First-principles data

When a neutral Si vacancy (site 1 of 2) in Ge3Si3N8 [C2] (28-atom cell, from the pure elements) is calculated with DFT (LDA) (remark: doubtful: it includes the strain energy of another functional's geometry), the defect formation energy is 11.33 eV. When a magnesium oxide(110) slab (9.0 Å film) is calculated with HSE06@PBE, the calculated direct gap E$_g$,dir is 3.617 eV. Experiment gives bulk MgO (Fm-3m) a band gap of 7.8 eV. When the (100) surface of Li2AgSb [Cmcm] (8.1 Å film) is calculated with HSE06@PBE, the electron affinity χ is 2.96 eV. We ran r2SCAN+rVV10 on Pb replacing Bi (site 2 of 2) in GeBi$_4$Te$_7$ [P-3m1] (1 in 12) and found that its unit cell dimension a is 4.354 Å, its c is 24.19 Å, its ⟨d$_{NN}$⟩ (dopant site, 6-fold coordination) is 3.211 Å and its relative variation of the volume per atom is -0.599 %. We ran rev-vdW-DF2 on an ultrathin sheet of lead bromide [P6$_3$mc] (3 layers) and found that its average nearest-neighbour interatomic distance is 3.058 Å, its vertical height h between the lowest and highest atoms is 16.07 Å and its average layer spacing d$_{avg}$ is 6.345 Å. We ran DFT-PBEsol on a neutral H vacancy (12-fold site) in Sr$_2$H$_3$I [P-3m1] (24-atom cell) (remark: doubtful: the moment doesn't fit the electron count, so bands are partly filled on this k-mesh) and found that its net spin magnetization integrated over the cell is 0.852 μ_B and its maximum atom-resolved spin moment is 0.020 μ_B. When a neutral Sb vacancy in Ga$_3$SbAs$_2$ [P3m1] (24-atom cell, from the pure elements) is calculated with DFT (LDA) (remark: doubtful: it includes the strain energy of another functional's geometry), the defect formation energy is 2.83 eV. When a LaMnSi$_2$(001) slab [Cmcm] (8.0 Å film) is calculated with DFT-PBEsol, the net magnetization is 0.56 Bohr magnetons per atom. When Ga replacing Si in ditantalum silicide [Ibam] (under -1% of biaxial strain in the (100) plane, 1 in 8) is calculated with DFT-PBE (remark: doubtful: it includes the strain energy of another functional's geometry), the substitution energy E$_{sub}$ is 1.05 eV. When LuYIr6BC3 [P-6m2, #187] is calculated with revPBE (remark: doubtful: it includes the strain energy of another functional's geometry), the excess enthalpy over a mechanical mixture of P6/mmm LuYIr$_6$B$_4$ and P6/mmm LuYIr$_6$C$_4$ is -3.128 meV atom⁻¹. When TiIrSi$_2$ [P2$_1$/m] is calculated with PET-OMAD-S (machine-learned potential), the E$_f$ is -0.71 eV per atom. We ran DFT (r2SCAN) on an ordered Sc$_{0.5}$Al$_{0.5}$N(110) slab [P4/mmm] (15.0 Å film) and found that its ionization energy is 3.75 eV. We ran DFT-PBEsol on a LiAuSn$_2$(10-10) slab [P-3m1] (15.0 Å film) and found that its surface formation energy is 0.76 J m-2. We ran DFT-PBE on a CsGaS$_2$-mC16(001) slab (11.0 Å film) and found that its electron affinity χ is 2.59 eV. When an alpha-cristobalite silica(100) slab (10.1 Å film) is calculated with PBE0@PBE, the calculated direct gap E$_g$,dir is 5.143 eV. Experiment gives bulk SiO2 (P42/mnm) an optical gap of 8.75 eV (single crystal, 290 K, optical absorption threshold). When copper disulfide [Pnnm] is calculated with DFT-PBE, the mean atomic volume is 16.7 Å³ per atom. Measurements on CuS2 (P21) find a volume of 15.46 Å³/atom (293 K, diffraction). When LiLaCdP$_2$ [Pmmm] is calculated with PET-OMAD-S (machine-learned potential), the G$_{VRH}$ is 31.43 GPa, the polycrystalline Young's modulus (Hill) is 81.13 GPa and the ν$_{VRH}$ is 0.291. We ran PBE+D4 on a silver(III) oxide(010) slab [Fdd2] (12.9 Å film) (remark: doubtful: it includes the strain energy of another functional's geometry) and found that its surface formation energy is 1.28 J m-2. When a tetragonal Ba122(101) slab [I4/mmm] (11.4 Å film) is calculated with PW91 (remark: doubtful: it includes the strain energy of another functional's geometry), the surface formation energy is 1.17 J m-2. When a trirutile MgBi$_2$O$_6$(100) slab (4.9 Å film) is calculated with LAK, the electron affinity χ is 7.04 eV. We ran DFT-PBE on Hf replacing Zr in B1 zirconium carbide (1 in 16) and found that its substitution energy E$_{sub}$ is -0.07 eV. We ran DFT-PBEsol on a sheet of WVSeS3 and found that its calculated band gap is 0.00 eV. We ran DFT (LDA) on a Cd$_2$ZnS$_2$Se(100) slab [I-4m2] (4.1 Å film) (remark: doubtful: it includes the strain energy of another functional's geometry) and found that its surface formation energy is 0.43 J m-2. When GaBSb$_2$ [R3m] is calculated with DFT (r2SCAN), the N(E) within ~0.4 eV of E$_F$ is 0.054 states/eV per atom. We ran DFT (r2SCAN) on fcc ruthenium and found that its N(E) within ~0.2 eV of E$_F$ is 1.070 states/eV per atom and its average electron speed at the Fermi level is 6.900 10⁵ m/s. When CoNi$_3$Si$_2$ [P2$_1$/m] is calculated with MACE-MPA-0 (machine-learned potential) (remark: without LO-TO splitting), the highest Γ-point phonon frequency is 375 1/cm. When YTh$_3$P$_7$Cl [Pm] (middle pair) is calculated with DFT (r2SCAN), the N(E) within ~0.4 eV of E$_F$ is 0.125 states/eV per atom and the defect pairing energy (negative when pairing is favourable) is 0.363 eV. When neutral As on the Sb site in GaAlAsSb [P3m1] (36-atom cell, from the pure elements) is calculated with MACE-MPA-0 (machine-learned potential), the defect formation energy is -0.49 eV. When a sheet of SnGeSb4Te4Se4 is calculated with DFT (r2SCAN), the ionization energy is 4.94 eV. When K$_4$Na$_2$Al$_2$As$_3$P [Cm] is calculated with DFT-PBEsol, the electron band mass is 0.16 m_0. We ran DFT-PBEsol on the (11-20) surface of HfN [P63/mmc] (9.4 Å film) and found that its workfunction is 4.08 eV. When HfN (Fm-3m) is measured, the work function is 3.7 eV. When Ga2SeS [P63mc] is calculated with PBE+D3(BJ), the mean atomic volume is 23.0 Å³ per atom.